formula; space group; case; experimental value; functional; remark; result
monoclinic BiSrO2Cl; #11; -; BiSrO2Cl (Cmcm): band gap 3.5 eV (powder); OFR2; -; "calculated widest gap near the Fermi level 3.694 eV; calculated gap between filled and empty levels 3.694 eV"
tetragonal PH4I; #129; Mo(P) defect, 1-in-8 replacement; -; rVV10; -; "calculated widest gap near the Fermi level 1.131 eV; calculated gap between filled and empty levels 1.131 eV"
monoclinic Tl2MgCl4; #12; -; -; hybrid DFT (HSE06); -; "calculated widest gap near the Fermi level 4.293 eV; calculated gap between filled and empty levels 4.293 eV"
monoclinic Ga2B3N5; #8; Al(Ga) defect (site 1 of 2), 1-in-6 replacement; -; GW (G₀W₀@PBE); -; "calculated widest gap near the Fermi level 4.084 eV; calculated gap between filled and empty levels 4.084 eV"
triclinic Te2O3F2; #2; -; -; rVV10; -; "calculated widest gap near the Fermi level 3.074 eV; calculated gap between filled and empty levels 3.074 eV"
orthorhombic BiAuKRb; #40; Te(Bi) defect, 1-in-8 replacement; -; DD-RSH-CAM; -; "calculated widest gap near the Fermi level 0.463 eV; net spin moment of the cell 1 μB; largest spin moment on one atom 0.087 μB"
monoclinic NbZrNO3; #4; -; -; TM; -; "calculated widest gap near the Fermi level 2.624 eV; calculated gap between filled and empty levels 2.624 eV"
CsRbLi4Sb2; Pmm2; -; -; DFT (r2SCAN); -; "calculated widest gap near the Fermi level 1.169 eV; calculated gap between filled and empty levels 1.169 eV"
B3 beryllium sulphide; -; Ir(Be) defect, 1-in-27 replacement; undoped BeS (F-43m): band gap 5.5 eV; mBJ; doubtful; calculated widest gap near the Fermi level 1.250 eV
Sr4PBiO; I4mm; Sn substituting for Bi, 1 in 5; -; hybrid DFT (HSE06); -; "calculated widest gap near the Fermi level 1.361 eV; calculated gap between filled and empty levels 0.000 eV"
orthorhombic ordered AlP0.625Sb0.375; #38; -; -; hybrid DFT (HSE06); -; "calculated widest gap near the Fermi level 1.296 eV; calculated gap between filled and empty levels 1.296 eV"
orthorhombic Zn3Sr2O5; #71; -; -; hybrid DFT (HSE06); -; "calculated widest gap near the Fermi level 2.009 eV; calculated gap between filled and empty levels 2.009 eV"
K2TeBr6; P21/c; Cl substituting for Br (site 1 of 3), 8.33% Cl; undoped K2TeBr6 (P21/c): optical gap 2.17 eV (optical); evGW0@r2SCAN; -; "calculated widest gap near the Fermi level 4.316 eV; calculated gap between filled and empty levels 4.316 eV"
1T-hafnium diselenide; #164; Re(Hf) defect, 1-in-18 replacement; undoped HfSe2 (P-3m1): band gap 1.1 eV; HISS; -; "calculated widest gap near the Fermi level 1.465 eV; calculated gap between filled and empty levels 1.465 eV; net spin moment of the cell 3 μB; largest spin moment on one atom 2.289 μB"
A-type gadolinium(III) oxide; -; Bi(Gd) defect, 1-in-12 replacement; undoped Gd2O3 (Ia-3): band gap 5.5 eV; RS-DDH; -; "calculated widest gap near the Fermi level 4.991 eV; calculated gap between filled and empty levels 4.991 eV; net spin moment of the cell 77 μB; largest spin moment on one atom 6.920 μB"
tetragonal PdCa2H4; #139; Ag(Pd) defect, 1-in-5 replacement; -; revTPSS; -; "calculated widest gap near the Fermi level 0.464 eV; calculated gap between filled and empty levels 0.000 eV"